First-principles data

With PET-OMat-S (machine-learned potential), we obtain for Al3LuLa2S9 (Cmmm, no. 65) (pressure: 6 GPa) a cell volume per atom of 19.1 A^3/atom.
With PBE, we obtain for YGa2B3N6 (P3m1, no. 156) a cell volume per atom of 9.6 A^3/atom.
With vdW-DF-C09, we obtain for Zr2SnSr3O9 (Cmmm, no. 65) (pressure: 12 GPa) an electron effective mass m* of 0.79 m0.
With CHGNet 0.3.0 (machine-learned potential), we obtain for a sheet of WSe2 a mean 2D Young's modulus of 71.08 N/m.
With PBEsol, we obtain for PdCs2F6 (Fm-3m, no. 225) a crystallographic density Dx of 4.519 g/cc, a mean nearest-neighbour distance of 2.200 Å, an a-axis lattice constant of 8.940 Å and an average F-site bond length (first coordination sphere) of 1.921 Å. When PdCs2F6 (Fm-3m) is measured, a = 9.01 Å (cubic).
Calculations on LaCN (C2/m) with PBEsol (remark: doubtful: the cell isn't fully relaxed) yield a lowest ω_opt(Γ) (< 0 if imaginary) of -437.6 cm⁻¹.
Calculations on Ni2CuO4 (Fd-3m, no. 227) with RPBE yield a magnetization M of 0.14 μB/atom.
Calculations on ordered In0.75Al0.25P0.5As0.5 (Pmm2, no. 25) with GW (G₀W₀@PBE) yield a calculated lowest direct band-gap energy E_dir of 1.118 eV.
With PBE, we obtain for Al2CS (R-3m, no. 166) (uniaxial [1-100] strain of -1%) an a-axis lattice constant of 3.184 Å, a cell length c of 16.49 Å, a crystallographic density Dx of 3.354 g/cc, a mean nearest-neighbour distance of 2.202 Å, a distance from aluminum to the closest atom in its first coordination shell of 2.100 Å and a longest center-to-vertex distance in the Al coordination polyhedron of 2.121 Å.
With PBEsol, we obtain for Ag2MgSiSe4 (I-4, no. 82) (cell parameters taken from MgAg2SiS4) an electron effective mass m* of 0.15 m0.
With PBE, we obtain for delafossite copper aluminum oxide (R-3m, no. 166) an electron effective mass m* of 0.68 m0.
Calculations on indium (P63/mmc, no. 194) with PBE yield a cell volume per atom of 27.8 A^3/atom. In experiments on In (I4/mmm), the volume is 25.49 Å³/atom (diffraction).
With PBE, we obtain for AlNbN2 (P3m1, no. 156) (pressure: 12 GPa) an average DOS within approximately ±0.2 eV of the Fermi level of 0.479 states/eV per atom and an average electron speed at the Fermi level of 3.013 10⁵ m/s.
With r2SCAN, we obtain for CoBe2O3F (R-3c, no. 167) a magnetization M of 0.57 μB/atom.
With rSCAN, we obtain for TaW2 (I4/mmm, no. 139) a calculated bandgap energy of 0.00 eV.
With GLLB-SC, we obtain for ScGeBi3S7 (P3m1, no. 156) an orientationally averaged effective hole mass (harmonic average) of 1.285 m0.
Calculations on Ni2PtPd2Fe5 (P4mm, no. 99) with PBEsol yield a cell volume per atom of 12.3 A^3/atom.
With PBE+SOC, we obtain for CuNaTe (P4/nmm, no. 129) (remark: without LO-TO splitting) a highest Γ-point phonon frequency of 157 cm⁻¹.
With PBE, we obtain for W2Co3P (P63/mmc) a formation energy from the elements of -0.28 eV atom⁻¹.
With PET-OMat-S (machine-learned potential), we obtain for ordered Ta0.5Nb0.5MoP2 (Pmm2, no. 25) a lowest ω_opt(Γ) (< 0 if imaginary) of 80.51 cm⁻¹.
With PW91, we obtain for TaSiGeC (R3m, no. 160) a density of states at the Fermi energy of 0.432 states/eV per atom and an average electron speed at the Fermi level of 5.404 10⁵ m/s.
With AM05, we obtain for ZnMg5O6 (C2/m, no. 12) (+1% (001) biaxial strain) (remark: doubtful) an orientationally averaged effective hole mass (harmonic average) of 1.614 m0.
With PBE, we obtain for germanium a bulk modulus of 60 GPa. As measured, it has a bulk modulus of 77.2 GPa.
With r2SCAN, we obtain for ZrNbO4 (P-4m2, no. 115) an average DOS within approximately ±0.2 eV of the Fermi level of 0.642 states/eV per atom.
With PET-OMAD-S+D3(BJ) (machine-learned potential), we obtain for ordered InSe0.5S0.5 (P3m1, no. 156) (pressure: 4.5 GPa) a cell volume per atom of 23.6 A^3/atom.
Calculations on ordered AlP0.25As0.5Sb0.25 (Pmm2, no. 25) with PBE yield a bulk modulus of 65 GPa.
Calculations on Mo4S3Se2Te3 (Pm) with LDA yield an orientationally averaged effective hole mass (harmonic average) of 1.347 m0.
Calculations on CsCl-type ZnAg (uniaxial [111] strain of +1%) with PBEsol yield a cell volume per atom of 15.2 A^3/atom. Experimentally, unstrained ZnAg (Pm-3m) has a volume of 15.72 Å³/atom (diffraction).
With r2SCAN, we obtain for CsCl-type CoSi (Pm-3m) (at 1.5 GPa) a cell volume per atom of 10.5 A^3/atom.
With r2SCAN, we obtain for MoZrN2 (P-6m2, no. 187) (under biaxial strain of +2% in the (10-10) plane, other dimensions fixed) an average DOS within approximately ±0.2 eV of the Fermi level of 0.303 states/eV per atom, an elastic strain energy of 16.72 meV atom⁻¹ and a mean biaxial stress (tension positive) of 12.08 GPa.
Calculations on CoMo2S4 (C2/m, no. 12) with PBE yield a distance from cobalt to the closest atom in its first coordination shell of 2.308 Å and a longest center-to-vertex distance in the Co coordination polyhedron of 2.333 Å.
Calculations on Ge3Sn (C2/m) with PBE yield an average DOS within approximately ±0.2 eV of the Fermi level of 0.052 states/eV per atom.